Simulation summary

Task: estimate the r2SCAN+rVV10 result for ReOCl<sub>3</sub> (space group P4<sub>2</sub>/mnm, #136).
Answer: net spin moment 0.0 μB per atom

Q: What does r2SCAN+rVV10 give for AgTcF7 (space group P-1)?
A: The net spin moment is 0.3 μB per atom.

Task: estimate the r²SCAN result for YPtSi (space group Pnma).
Answer: net spin moment 0.0 μB per atom

Q: What does r²SCAN give for Ba<sub>2</sub>Ag<sub>2</sub>CoO<sub>2</sub>Se<sub>2</sub> (space group I4/mmm, #139)?
A: The net spin moment is 0.0 μB per atom.

Task: estimate the r²SCAN result for CaSnTeO<sub>6</sub> (space group P312, #149).
Answer: net spin moment 0.0 μB per atom

Task: estimate the r²SCAN result for Mn<sub>5</sub>Rh<sub>4</sub>Te<sub>5</sub> (space group I-4, #82).
Answer: net spin moment 1.5 μB per atom

Task: estimate the r2SCAN+U result for Li<sub>2</sub>CrO<sub>3</sub> (space group Fdd2, #43).
Answer: net spin moment 0.3 μB per atom

Q: What does r²SCAN give for RbClO<sub>4</sub> (space group P4/nbm, #125)?
A: The net spin moment is 0.0 μB per atom.

Task: estimate the GGA-PBE result for Ta2VRu3 (space group C2/m).
Answer: net spin moment 0.0 μB per atom

Q: What does GGA-PBE give for MgTi<sub>2</sub>B<sub>6</sub> (space group R-3m, #166)?
A: The net spin moment is 0.0 μB per atom.

Q: What does r2SCAN+rVV10 give for Sr<sub>2</sub>SeBr<sub>2</sub> (space group P-3m1, #164)?
A: The net spin moment is 0.0 μB per atom.

Task: estimate the GGA-PBE result for LiTl<sub>2</sub>TaS<sub>4</sub> (space group I-4, #82).
Answer: net spin moment 0.0 μB per atom

Task: estimate the r²SCAN result for W<sub>3</sub>MoTcN<sub>3</sub> (space group P3m1, #156).
Answer: net spin moment 0.0 μB per atom

Task: estimate the GGA-PBE result for HgV<sub>2</sub>O<sub>6</sub> (space group C2/m, #12).
Answer: net spin moment 0.0 μB per atom

Q: What does r²SCAN give for SrLaCuPtO<sub>6</sub> (space group R3, #146)?
A: The net spin moment is 0.2 μB per atom.

Task: estimate the r2SCAN+rVV10 result for NaMg<sub>3</sub>InTe<sub>5</sub> (space group P3m1, #156).
Answer: net spin moment 0.0 μB per atom

Task: estimate the r2SCAN+rVV10 result for CrOsBr<sub>8</sub> (space group C2, #5).
Answer: net spin moment 0.0 μB per atom

Q: What does r²SCAN give for Ba5Sr2Pd (space group I4/m)?
A: The net spin moment is 0.0 μB per atom.

Task: estimate the r²SCAN result for MnCu (space group P4/mmm, #123).
Answer: net spin moment 0.0 μB per atom

Task: estimate the r²SCAN result for laflammeite (Pd<sub>3</sub>Pb<sub>2</sub>S<sub>2</sub>).
Answer: net spin moment 0.0 μB per atom

Q: What does r2SCAN+rVV10 give for wakefieldite-(Nd) (NdVO<sub>4</sub>) (remark: 4f moments left out)?
A: The net spin moment is 0.0 μB per atom.

Q: What does r²SCAN give for SrSbAs2 (space group C2/m)?
A: The net spin moment is 0.0 μB per atom.

Task: estimate the r²SCAN result for Li<sub>2</sub>TaF<sub>7</sub> (space group R3m, #160).
Answer: net spin moment 0.0 μB per atom

Task: estimate the r2SCAN+rVV10 result for Cr<sub>2</sub>S<sub>3</sub> (space group P-31c, #163) (remark: the magnetic order is undecided).
Answer: net spin moment 0.0 μB per atom

Task: estimate the HSE result for NaLi5(CO3)3 (space group P1).
Answer: net spin moment 0.0 μB per atom

Task: estimate the r²SCAN result for B33 TiNi (space group Cmcm).
Answer: net spin moment 0.0 μB per atom

Task: estimate the r2SCANh result for Mg<sub>2</sub>ZnMoO<sub>6</sub> (space group R3, #146).
Answer: net spin moment 0.0 μB per atom

Task: estimate the r²SCAN result for Li<sub>2</sub>MgAl<sub>2</sub>Te<sub>5</sub> (space group C222<sub>1</sub>, #20).
Answer: net spin moment 0.0 μB per atom

Q: What does r2SCAN+U give for SrCaMn2O6 (space group P-6m2)?
A: The net spin moment is 0.0 μB per atom.

Q: What does r²SCAN give for EuZn2As2 (space group P-3m1) (remark: the magnetic order is undecided)?
A: The net spin moment is 1.4 μB per atom.
As measured, it has a saturation moment per atom of 1.4 μB (trigonal, single crystal, 2 K, VSM magnetization).

Task: estimate the r2SCAN+rVV10 result for RbCaBr<sub>3</sub> (space group Pnma, #62).
Answer: net spin moment 0.0 μB per atom

Task: estimate the r²SCAN result for NaLaO<sub>2</sub> (space group I4<sub>1</sub>/amd, #141).
Answer: net spin moment 0.0 μB per atom